First-principles data

lead titanate (Imma) was studied in PET-MAD-S 1.6 (machine-learned potential), where its volume equals 12.2 A^3/atom. Experiment gives PbTiO3 (P4mm) a volume of 12.67 Å³/atom (158 K, diffraction). Within LDA, carbon diselenide (Cmce) (under an applied pressure of 1.5 GPa) is found to have a volume of 21.9 A^3/atom.